Computed values

| formula | space group | case | method | remark | theoretical E_g [eV] | measured |
|---|---|---|---|---|---|---|
| La-Pt-Cu compound La2PtCu | Amm2 | (100) plane strained biaxially by -3.6%, remaining dimensions unchanged | HSE06 | - | 0.00 | - |
| Ti4CN3 | Cmmm | - | AM05 | - | 0.00 | - |
| Fe-Co compound Fe2Co3 | I4/mmm | - | HSE12 | - | 0.00 | - |
| V2BC | Amm2 | - | PBEsol+DMFT | - | 0.00 | - |
| TiSi3O8 | P2/m | - | r2SCANh | - | 2.48 | - |
| Ti-Au-Cu compound TiAu2Cu | P4/mmm | - | HSE06 | - | 0.00 | - |
| Rb2H2Te | C2/c | - | DD-RSH-CAM | doubtful: the step to a band edge, which was taken from another method's bands, may not hold here | 4.96 | - |
| PtNiSi | P3m1 | +3.6% uniaxial strain along [1-100], other dimensions held | HSE06 | - | 0.00 | unstrained PtNiSi (P-62m): band gap 0 eV (metallic, no gap) |